Calculated properties

According to DFT-HSE06, CuY2Te (#63) has a calculated bandgap of 0.00 eV.

In the lab, bulk ZnTa2O6 (Pbcn) shows a band gap of 4.36 eV. According to vdW-DF3-opt2, the (100) surface of ZnTa2O6 (P42/mnm) (9.5 Å film) has a calculated bandgap of 3.36 eV.

At the HISS level, a sheet of MnSbTe (#156) (3 layers) shows a calculated bandgap of 0.00 eV.

According to DFT-HSE06, the (11-20) surface of BeCdZnTe3 (P3m1) (4.3 Å film) has a calculated bandgap of 3.24 eV.

At the DFT-HSE06 level, ordered Cd0.2Hg0.8S (#8) shows a calculated bandgap of 0.68 eV.

According to DFT-HSE06, the (11-20) surface of ZrHfCS (#160) (8.4 Å film) has a calculated bandgap of 0.00 eV.

Experiment gives bulk GaAs (zincblende, F-43m) a band gap of 1.42 eV (300 K, spectroscopic ellipsometry). According to DFT-HSE06, the (001) surface of SC16 gallium(III) arsenide (6.9 Å film) has a calculated bandgap of 1.96 eV.

According to DFT-r2SCAN, Zn7Sc6 (#166) has a calculated bandgap of 0.00 eV.

According to DFT-r2SCAN, PdCoY4 (#15) has a calculated bandgap of 0.00 eV.

At the DFT (LDA) level, ReW4S9Te (#8) shows a calculated bandgap of 0.00 eV.

According to HISS, the (100) surface of Rb2N3I (#127) (6.2 Å film) has a calculated bandgap of 5.29 eV.

When CrB2 (P6/mmm) is measured, the band gap is 0 eV (a metal, no gap). According to DFT-r2SCAN, AlB2-type chromium diboride has a calculated bandgap of 0.00 eV.